- CaMn2As2 (space group I4/mmm): DFT-r2SCAN largest spin moment within a sphere 3.81 μB
- HfWO4 (space group Cmmm): r2SCAN+U largest spin moment within a sphere 0.95 μB
- CeTeCl (space group P4/nmm): r2SCAN+rVV10 largest spin moment within a sphere 1.01 μB
- RuRh2Pt9 (space group P4/mmm): DFT-r2SCAN largest spin moment within a sphere 1.71 μB
- Ba3NiRuSbO9 (space group P-3m1): r2SCAN+U largest spin moment within a sphere 1.73 μB
- MgCo3Ga2 (space group P4/mmm): DFT-r2SCAN largest spin moment within a sphere 1.10 μB
- AgCuVO4 (space group I-4): r2SCAN+U largest spin moment within a sphere 0.67 μB [measured: AgCuVO4 (Pnma): ordered moment 0.13 μB (for Cu, 0.13 K, neutron powder diffraction)]
- BaSr6Bi3Fe3O16 (space group I4mm): r2SCAN+U largest spin moment within a sphere 3.73 μB
- Li8Cu5O10 (space group Cm): DFT-r2SCAN largest spin moment within a sphere 0.62 μB
- MoP2O7 (space group C2): r2SCAN+U largest spin moment within a sphere 1.13 μB
- Rb2NiOs3O12 (space group C2): DFT-r2SCAN largest spin moment within a sphere 1.39 μB
- HfFeAl2 (space group P21/m): DFT-r2SCAN largest spin moment within a sphere 2.14 μB